HSE predicts that KCaBiI6 (space group P312) (+1.6% biaxial strain in the (0001) plane, other dimensions held) has a calculated smallest direct gap of 3.692 eV.

DFT-LDA gives ordered Cd0.75Mg0.25Te (space group P-4m2) a calculated smallest direct gap of 0.989 eV.

MGGAC predicts that the lithium thorium tin selenide Li2ThSnSe4 (space group P2/m) (-3% (001) biaxial strain) has a calculated smallest direct gap of 1.002 eV.

GW (G0W0@r2SCAN) gives ordered PbS0.2Se0.8 (space group R3m) a calculated smallest direct gap of 1.938 eV.

HSE gives Al2BAs3 (space group P3m1) (1.5 GPa) a calculated smallest direct gap of 1.278 eV.

DFT-LDA predicts that ordered Ga0.4Al0.6P (space group I-4m2) (3 GPa) has a calculated smallest direct gap of 1.404 eV.

Experiment gives unstrained Cu2ZnGeS4 (stannite, I-42m) a band gap of 2.25 eV (300 K, direct). HLE17 predicts that stannite Cu2ZnGeS4 (space group I-42m) ([001] axis strained uniaxially by +2.4%) has a calculated smallest direct gap of 1.139 eV.

HISS gives the tin hafnium oxide SnHfO4 (space group Pmmm) a calculated smallest direct gap of 5.086 eV.

HSEsol gives B2PSb (space group R3m) (+4.5% biaxial strain in the (0001) plane, other dimensions held) a calculated smallest direct gap of 1.493 eV.

HSE gives Pb6S5Se (space group C2/m) a calculated smallest direct gap of 0.880 eV.

HSE predicts that AlBN2 (space group Cm) (4.5 GPa) has a calculated smallest direct gap of 4.871 eV.

In experiments on InTe (tetragonal TlSe-type, I4/mcm), the band gap is 0.4 eV (77 K, scanning tunnelling spectroscopy). DD-r2SCANH gives InTe (space group R3m) a calculated smallest direct gap of 1.199 eV.

Experimentally, La2O3 (C-form, Ia-3) has an optical gap of 5.6 eV (film, onset of strong absorption, UV absorption edge). r2SCAN0 gives hexagonal La2O3 ([1-100] axis strained uniaxially by -0.75%) a calculated smallest direct gap of 6.494 eV, an energy relative to the unstrained cell of 0.181 meV/atom and a uniaxial stress, positive in tension of -0.690 GPa.

In experiments on GeO2 (rutile, P42/mnm), the band gap is 4.68 eV. r2SCAN+D3(BJ) gives GeO2 (space group I4/m) a calculated smallest direct gap of 3.805 eV.

HSE predicts that SiGe3O8 (space group P2/m) has a calculated smallest direct gap of 4.438 eV.

HSE12 gives intermetallic Be5Pt (space group F-43m) (-3.6% (001) biaxial strain) a calculated smallest direct gap of 1.133 eV.